DFT results

HfCo6Ge6 (hafnium cobalt germanide) (space group No. 191), +2% axial strain in the [11-20] direction by PBEsol -> volume 13 Å^3/atom
SiZrGe2O8 (space group Pmm2) by PBE+D3(BJ) -> volume 11 Å^3/atom
CaGa2S4 (calcium gallium sulfide) (space group No. 66) by PBEsol -> volume 22 Å^3/atom; vs measured: CaGa2S4 (P21/c): volume = 22.55 Å³/atom (270 K, diffraction)
EuMnSiO4 (space group No. 19) by PBE+U -> volume 14 Å^3/atom
BaFe2TiO6 (space group P4/mmm) by MACE-MPA-0 (machine-learned potential) -> volume 12 Å^3/atom
BaSrHfTiO6 (space group No. 47) by AM05+U -> volume 13 Å^3/atom
bcc Mo by PBEsol -> volume 15 Å^3/atom; vs measured: volume = 15.58 Å³/atom (diffraction)
CaHg2Sb2 (calcium mercury antimonide) (space group No. 139), P = 2 GPa by PET-MAD-S 1.6 (machine-learned potential) (remark: doubtful: it relaxed to a cell whose proportions differ from the given one's by over 8%) -> volume 28 Å^3/atom
Y2Sc3N5 (yttrium scandium nitride) (space group No. 166), biaxial ε_∥ = -0.75%, (10-10) plane by SevenNet-l3i5 (machine-learned potential) -> volume 13 Å^3/atom
Ga2AsBi (space group P-4m2), -2.25% biaxial strain in the (110) plane by PBE -> volume 28 Å^3/atom
NaAuC2N2 (space group No. 148), biaxial ε_∥ = -0.5%, (0001) plane by PBEsol -> volume 17 Å^3/atom
Ta2NbWMo2 (space group Cmm2), -0.5% biaxial strain in the (100) plane by SevenNet-l3i5 (machine-learned potential) -> volume 17 Å^3/atom
HgIn2Se4 (mercury indium selenide) (space group No. 82), biaxial ε_∥ = -0.75%, (001) plane by PET-MAD-S 1.6 (machine-learned potential) -> volume 29 Å^3/atom; vs measured: unstrained HgIn2Se4 (I-4): volume = 28.00 Å³/atom (diffraction)
GaInNAs (space group No. 160), P = 3 GPa by r²SCAN+rVV10 -> volume 17 Å^3/atom
Si3Ge2Sn (space group Imm2), -1% biaxial strain in the (001) plane by PET-OMat-S (machine-learned potential) -> volume 24 Å^3/atom
Ta3AlC2 (tantalum aluminum carbide) (space group No. 194), biaxial ε_∥ = +3.6%, (0001) plane by PBEsol -> volume 14 Å^3/atom; vs measured: unstrained Ta3AlC2 (P63/mmc): volume = 13.32 Å³/atom (293 K, diffraction)
cuprite (Cu2O), biaxial ε_∥ = -1.2%, (111) plane by PBE -> volume 13 Å^3/atom; vs measured: unstrained Cu2O (Pn-3m): volume = 12.97 Å³/atom (diffraction)
HgS (space group P63mc), started as P63mc (form 1) by r2SCAN -> volume 26 Å^3/atom; vs measured: HgS (F-43m): volume = 25.05 Å³/atom (diffraction)
MoFe2B4 (molybdenum iron boride) (space group No. 71), -0.75% axial strain in the [001] direction by MACE-MPA-0 (machine-learned potential) -> volume 8 Å^3/atom; vs measured: unstrained MoFe2B4 (Immm): volume = 8.47 Å³/atom (diffraction)
LuTaO4 (lutetium tantalum oxide) (space group No. 115), P = 12 GPa by PBE -> volume 11 Å^3/atom; vs measured: LuTaO4 (P2/c) at ambient pressure: volume = 11.92 Å³/atom (diffraction)
GaAlO3 (gallium aluminum oxide) (space group No. 155) by MACE-MPA-0 (machine-learned potential) -> volume 9 Å^3/atom
AlSc2N3 (aluminum scandium nitride) (space group No. 71) by LDA -> volume 10 Å^3/atom
TiYSc2O6 (titanium yttrium scandium oxide) (space group No. 155), P = 10 GPa by SevenNet-l3i5+D3(BJ) (machine-learned potential) -> volume 11 Å^3/atom
Sc2GaAlO6 (space group P-6m2), +1.5% biaxial strain in the (10-10) plane by PBEsol -> volume 11 Å^3/atom